As measured, ZnSnO3 (R-3) has a band gap of 3.7 eV (powder, optical absorption). HISS gives ilmenite-type ZnSnO3 (R-3) a theoretical band gap Eg of 4.42 eV. In experiments on PdSe2 (layered pentagonal, Pbca) at ambient pressure, the band gap is 0.5 eV (optical transmission and reflection). LDA (VWN) predicts that pyrite PdSe2 (P = 16 GPa) has a theoretical band gap Eg of 0.00 eV. HSEsol predicts that tin cadmium telluride (SnCd3Te4) (I-42m) has a theoretical band gap Eg of 1.15 eV. In experiments on BaBiBS4 (C2/m), the band gap is 2.34 eV (experimental value quoted from Geng et al.). DD-RSH-CAM+SOC gives BaBiBS4 (C2/m) a theoretical band gap Eg of 2.92 eV. HSE06 hybrid DFT predicts that Ru2Ni intermetallic (P-3m1) (+1.6% biaxial strain parallel to (0001)) has a theoretical band gap Eg of 0.00 eV. SCAN+rVV10 gives cesium barium phosphide (CsBaP) (P4/nmm) a theoretical band gap Eg of 1.42 eV. When unstrained Al0.25Ga0.25In0.5P (alloy, F-43m) is measured, the band gap is 2.25 eV (disordered alloy, at direct-indirect crossover composition). evGW0@PBEsol gives indium gallium aluminum phosphide (In2GaAlP4) (Cm) (-3.6% biaxial strain parallel to (100)) a theoretical band gap Eg of 1.45 eV. Experimentally, Cu2InGaTe4 (alloy, I-42d) has a band gap of 1.27 eV (film, optical absorption). r2SCAN meta-GGA predicts that copper indium gallium telluride (Cu2InGaTe4) (I-4) (+0.75% biaxial strain parallel to (110)) has a theoretical band gap Eg of 0.51 eV. r2SCAN meta-GGA gives MgTiCu4 intermetallic (F-43m) a theoretical band gap Eg of 0.00 eV. As measured, AgAlO2 (Pna21) has a band gap of 2.8 eV (powder). HSE06 hybrid DFT gives 2H delafossite AgAlO2 a theoretical band gap Eg of 2.88 eV. HSE06 hybrid DFT gives zirconium cobalt silicide (Zr2CoSi2) (Immm) a theoretical band gap Eg of 0.00 eV. B3PW91 gives B7NP6 (I-4m2) (-3.6% uniaxial strain along [001], other dimensions held) a theoretical band gap Eg of 1.64 eV. AM05 gives AuAg intermetallic (Pmmn) a theoretical band gap Eg of 0.00 eV. DFT (PBEsol) predicts that ZrMo2N3 (P-6m2) has a theoretical band gap Eg of 0.00 eV. HSE06 hybrid DFT predicts that KNaAg2C4N4 (P2/m) (P = 6 GPa) has a theoretical band gap Eg of 3.70 eV. mTASK gives Sn3WSSe7 (Pm) a theoretical band gap Eg of 0.00 eV. HSE06 hybrid DFT predicts that tantalum nickel arsenide (TaNi2As2) (P-3m1) (using the HfNi2As2 cell parameters) has a theoretical band gap Eg of 0.00 eV. DFT (PBEsol) predicts that lutetium scandium gold oxide (LuScAu2O6) (P2/m) ((100) plane strained biaxially by +4.5%, remaining dimensions unchanged) (remark: doubtful: the gap is so narrow that the bands may be crossed or inverted) has a theoretical band gap Eg of 0.11 eV. PBEsol+SOC predicts that Pd2Cu3In3 intermetallic (P-62m) (using the Pd2Au3In3 cell parameters) has a theoretical band gap Eg of 0.00 eV. Experimentally, unstrained AlN (wurtzite, P63mc) has a band gap of 6.3 eV (298 K). WC predicts that w-AlN (-0.75% biaxial strain parallel to (11-20)) has a theoretical band gap Eg of 4.22 eV. rev-vdW-DF2 gives Y5SbP4 (Immm) a theoretical band gap Eg of 0.00 eV. HISS predicts that Sc2AgAl intermetallic (Cmcm) has a theoretical band gap Eg of 0.00 eV. DFT (PBEsol) predicts that Pd4Au3Al (I4/mmm) (on the lattice of Pd4Zn3Al) has a theoretical band gap Eg of 0.00 eV. HSE06 hybrid DFT predicts that BaInAl (I4/mmm) has a theoretical band gap Eg of 0.00 eV. HISS predicts that CaTlSeCl (R3m) has a theoretical band gap Eg of 3.30 eV. DFT (PBEsol) predicts that Ni2AuCu3 intermetallic (P4/mmm) has a theoretical band gap Eg of 0.00 eV. DFT-LDA predicts that CoGeSi (F-43m) has a theoretical band gap Eg of 0.00 eV. HSEsol predicts that Sr4BiTe2Br (I4/mmm) has a theoretical band gap Eg of 1.49 eV. GW (G0W0 from r2SCAN) gives BeZnCd4Te6 (Cm) a theoretical band gap Eg of 2.18 eV. DFT-LDA gives Y4As3S (Cmmm) a theoretical band gap Eg of 0.00 eV. DFT (PBEsol) predicts that HfTiAl6 intermetallic (P-6m2) has a theoretical band gap Eg of 0.00 eV. HSE06 hybrid DFT predicts that Pt3Ni2 intermetallic (C2/m) (using the Rh3Ni2 cell parameters) (remark: doubtful: the cell isn't fully relaxed) has a theoretical band gap Eg of 0.00 eV.